{"compound": "Mo1 O2 Rb2 S2(001)", "space_group": "C2/c", "system": "12.7 Å thick film", "method": "sX-LDA", "calculated E_g [eV]": 2.9}
{"compound": "TiNi3Al4", "space_group": "I4/mmm", "system": "(100) surface, 7.7 Å film", "method": "DFT-HSE06", "remark": "doubtful: it includes the strain energy of another functional's geometry", "surface formation energy [J m-2]": 1.8}
{"compound": "Mg2 O3 Zn1(010)", "space_group": "Cmmm", "system": "6.4 Å thick film", "method": "DFT-r2SCAN", "EA [eV]": 2.6}
{"compound": "Au3 Ge1 Sb1", "space_group": "P1̄", "method": "DFT-PBEsol", "cell volume per atom [Å3/atom]": 21}
{"compound": "Co1 Ni1 Ti1 Zn1", "space_group": "I4̄m2", "method": "DFT-r2SCAN", "DOS near E_F (about ±0.2 eV) [states/eV per atom]": 0.441, "⟨v_F⟩ [10⁵ m/s]": 4.060}
{"compound": "CsCu3S2", "space_group": "P-3m1", "system": "neutral Cu-on-S antisite, 36-atom cell, from the pure elements", "method": "DFT-PBEsol", "ΔE_f [eV]": 4.6}
{"compound": "Cr1 La2 O6 Zn1", "space_group": "R3̄", "method": "DFT-PBEsol", "total magnetic moment per atom [μB per atom]": 0.2}
{"compound": "Ga2 O7 Si2", "space_group": "P2₁/c", "system": "substitutional lead on the gallium site (PbGa), sublattice concentration 1/8", "method": "DFT-PBEsol", "substitution energy [eV]": 3.4}
{"compound": "KIrF6", "system": "(11-20) film, about 8 Å thick (on the ordered crystal's own axes)", "method": "DFT-r2SCAN", "calculated E_g [eV]": 0.3}
{"compound": "Ag2 Ba1 Ge1 Se4", "space_group": "I222", "system": "substitutional gallium on the germanium site (GaGe), sublattice concentration 1/4", "method": "BEEF-vdW", "calculated largest energy gap near the Fermi level [eV]": 0.309, "calculated E_LUMO − E_HOMO [eV]": 0.000, "observed": "undoped Ag2 Ba1 Ge1 Se4 (I222): band gap 1.57 eV (298 K, diffuse reflectance)"}
{"compound": "WRh3", "space_group": "P63/mmc", "system": "Pd substituting for Rh, 1 in 18", "method": "r2SCAN+SOC", "remark": "doubtful: the average over energy may be far from the value at the Fermi level itself, and can even change the other way", "DOS near E_F (about ±0.4 eV) [states/eV per atom]": 0.698}
{"compound": "Ga2 La3 Rh4", "space_group": "C2/m", "method": "HSEsol", "calculated E_g [eV]": 0.0}